GaBAs2 (P-4m2), -2.4% uniaxial strain along [110] | DFT (PBEsol) (remark: doubtful: the gap is so narrow that the bands may be crossed or inverted) | calculated band gap 0.06 eV
ordered Sc0.5Ga0.5N (R-3m), +2% biaxial strain in the (0001) plane | DFT (PBEsol) | calculated minimum direct band gap 2.595 eV
rock-salt lanthanum monophosphide (Fm-3m) | PET-OMAD-S (machine-learned potential) | atomic volume 26.9 Å³ per atom [observed: volume = 27.18 Å³/atom (diffraction)]
dolomite-type CaB2SnO6 | PBE0@PBE | calculated minimum direct band gap 6.920 eV
half-Heusler titanium cobalt antimonide, at 4 GPa | AM05 (remark: doubtful: the differences between the cells may be largely numerical noise or rounding) | lowest optical phonon frequency at Γ (imaginary shown as negative) 252.8 cm-1
RuCuAl4 (I422) | SevenNet-l3i5 (machine-learned potential) | elastic stiffness constant C44 30.11 GPa | Poisson's ratio (Voigt–Reuss–Hill average) 0.389 | longitudinal wave speed c_L in a polycrystal 5.373 km s⁻¹ | aggregate shear-wave velocity V_S 2.290 km s⁻¹ | elastic Debye temperature θ_D 308.5 K
KTaO3 (Pm-3m) | LAK | atomic volume 12.9 Å³ per atom [observed: volume = 12.69 Å³/atom (298 K, diffraction)]
palladium (Fm-3m), -1.2% uniaxial strain along [001] | DFT (r2SCAN) | basal-plane resistivity due to electron-phonon scattering at 300 K 9.506 μΩ-cm | phonon contribution to the c-axis resistivity at 300 K 9.706 μΩ-cm | electron-phonon coupling constant λ 0.396 | electron mean free path (EMFP) at 300 K 7.773 nm [observed: unstrained Pd (Fm-3m): resistivity = 11 μΩ cm (293 K); unstrained Pd (fcc, Fm-3m): resistivity = 10.8 μΩ cm (273 K)]
Pt2CuAl (P3m1) | DFT (PBEsol) | elastic Debye temperature θ_D 322.6 K
InAl2As2Sb (I-4m2) | DFT (PBEsol) | elastic stiffness constant C13 45.62 GPa | elastic stiffness constant C33 87.25 GPa | elastic stiffness constant C44 40.24 GPa | Poisson's ratio (Voigt–Reuss–Hill average) 0.278 | calculated Vickers hardness (empirical relation) 4.701 GPa | longitudinal wave speed c_L in a polycrystal 4.708 km s⁻¹
Rb2HgO2 (I4/mmm) | PBE0@PBE | calculated minimum direct band gap 4.450 eV
ZrNbCN (P3m1) | DFT (PBEsol) | DOS within ~0.2 eV of E_F 0.200 states/eV per atom | mean Fermi speed 4.837 10⁵ m/s | Voigt–Reuss–Hill shear modulus 160.9 GPa | Hill Young's modulus E_H 405.9 GPa | elastic stiffness constant C11 527.0 GPa | elastic stiffness constant C12 166.0 GPa
LuHgSn (F-43m) | DFT (LDA) | K_0 71 GPa
LiPd (P-6m2) | DFT (PBEsol) | bulk resistivity at room temperature 3.6 μΩ-cm
alpha-Ti (P63/mmc) | PET-OMAD-S (machine-learned potential) (remark: without LO-TO splitting) | top zone-centre optical mode 228 cm-1
ordered Ta0.5Nb0.5Mo (Fm-3m) | DFT (PBE) | DOS within ~0.2 eV of E_F 0.613 states/eV per atom | mean Fermi speed 7.646 10⁵ m/s
rock-salt LiCl (Fm-3m), +3.6% biaxial strain in the (001) plane, other dimensions held | DFT (PBE) | electron effective mass m* 0.47 m₀
BaAgSb (P6_3/mmc), on the lattice of BaAgBi | B3PW91 | calculated band gap 0.80 eV
RuRh (R-3m) | DFT (PBE) | DOS within ~0.2 eV of E_F 0.999 states/eV per atom | mean Fermi speed 6.238 10⁵ m/s | orientationally averaged unscreened plasma frequency 9.343 eV | in-plane Drude plasma frequency 9.596 eV | intraband plasma frequency ω_p (E ∥ c) 8.815 eV | ⟨ρλ⟩ (orientational average) 4.096 10⁻¹⁶ Ω m²
rock-salt NaCl (Fm-3m), +1.6% uniaxial strain along [110], other dimensions held | GW (G₀W₀@PBE) | calculated band gap 7.97 eV [observed: unstrained NaCl (cubic, Fm-3m): band gap = 8.8 eV]
WVC (I-4m2) | DFT (PBEsol) | calculated band gap 0.00 eV
B4 zinc monoxide, +1.2% biaxial strain in the (0001) plane | DFT (LDA) | calculated minimum direct band gap 0.799 eV [observed: unstrained ZnO (P63mc): band gap = 3.4 eV (0 K)]
titanium(II) oxide (P-6m2) | GFN1-xTB (tight binding) | atomic volume 10.4 Å³ per atom [observed: TiO (Fm-3m): volume = 9.89 Å³/atom (diffraction)]
ordered Sn0.625Si0.375 (P-43m) | PET-OMAD-S (machine-learned potential) | enthalpy of formation 0.13 eV/atom